crystal, symmetry, system, expt., method, remark, result
CdI2-type CoBr2, -, -, -, DFT-PBE, -, magnetic moment 1.0 μB per atom
TaW3Se8, Pmm2, "+3% equibiaxial strain in (010), other strain components zero", -, PBE+D3(BJ), -, calculated band gap 0.0 eV
W3MoS8, P-6m2, -0.75% biaxial strain in the (0001) plane, -, PBE+D3(BJ), without LO-TO splitting, highest zone-center phonon 470 cm⁻¹
WP2, C2/m, +0.5% biaxial strain in the (010) plane, unstrained WP2 (C2/m): volume 14.60 Å³/atom (diffraction), DFT-PBEsol, -, volume 15 Å³ per atom
Hf2TiNbO8, P2/m, -, -, DFT-PBE, doubtful, density of states within about 0.4 eV of the Fermi level 0.300 states/eV per atom; spin polarisation near the Fermi level 32.05 %
SbNbS4, I-4, -, -, r²SCAN+D3(BJ), -, volume 28 Å³ per atom
Pb2HfRuO6, P4/mmm, under 3 GPa pressure, -, hybrid DFT (HSE06), "doubtful: the cells may be in different spin or electronic states, so their differences needn't come from the stated change", magnetic moment 0.2 μB per atom
zinc-blende SiGe, F-43m, -1.5% biaxial strain in the (001) plane, -, GFN1-xTB (tight binding), -, volume 23 Å³ per atom
ordered Mg0.125Zn0.875O, Pm, -, -, rigid-ion Morse (force field), -, volume 12 Å³ per atom
BSb, -, sheet, -, LDA (VWN), -, calculated band gap 0.3 eV
ordered CdS0.5Se0.5, R3m, -, -, DFT (r2SCAN), -, electron effective mass 0.12 electron masses
AlBNSb, P3m1, -, -, DFT (LDA), -, density of states within about 0.2 eV of the Fermi level 0.177 states/eV per atom
Ge2SiN4, P21/m, -1% uniaxial strain along [100], -, DFT-PBEsol, -, lattice constant a 7.834 Å; lattice constant b 3.040 Å; lattice constant c 7.951 Å; density 4.606 g/cm³; mean distance to the nearest neighbour 1.783 Å; shortest distance from Si to its first shell of neighbours 1.733 Å
Tl2InI3, Cmmm, -, -, PET-MAD-S 1.6 (machine-learned potential), -, shear modulus (Hill average) 8.53 GPa; Young's modulus (Hill average) 22.10 GPa
Bi5AsSe4Te5, P3m1, -, -, SevenNet-0+D3(BJ) (machine-learned potential), -, lowest optical phonon at the zone centre (negative if imaginary) -40.95 cm⁻¹
MoSiC2, P3m1, -, -, DFT (LDA), -, density of states within about 0.2 eV of the Fermi level 0.441 states/eV per atom
Li2S, Fm-3m, in the Li2Se lattice, unstrained Li2S (Fm-3m): bulk modulus 41 GPa, DFT-PBE, -, bulk modulus 21 GPa
TiSnSi2O8, Pm, -, -, DFT-PBE, -, calculated band gap 1.5 eV
MnCoB8, P2/m, -, -, PW91, doubtful: it includes the strain energy of another functional's geometry, formation energy -0.2 eV per atom
Cs2AuSbCl6, P4/mmm, -, -, PET-MAD-S 1.6 (machine-learned potential), -, volume 32 Å³ per atom
ZrTiI8, P2, -, -, DFT-PBE, -, hole mass (harmonic mean over directions) 0.582 m_e
high-temperature Ru2Ge3, -, -, volume 14.76 Å³/atom (diffraction), DFT (r2SCAN), -, volume 15 Å³ per atom
PbTi2SnO6, Fm-3m, -, -, DFT-PBEsol, -, formation energy -2.4 eV per atom
zircon-type BiVO4, -, uniaxially strained by -1.2% along [110], unstrained BiVO4 (I41/amd): volume 14.63 Å³/atom (diffraction), DFT (LDA), -, volume 14 Å³ per atom